{"formula": "YSeH", "sg": "P-6m2", "xc": "GW (G0W0@PBE)", "theoretical smallest direct gap [eV]": 2.986}
{"formula": "trigonal Al2GaN3", "sg": "P3m1, no. 156", "case": "+2% uniaxial strain parallel to [0001]", "xc": "r2SCAN+D3(BJ)", "theoretical smallest direct gap [eV]": 3.473, "expt.": "Al2GaN3 (alloy, P63mc): band gap 4.87 eV (film, optical transmittance and reflectance)"}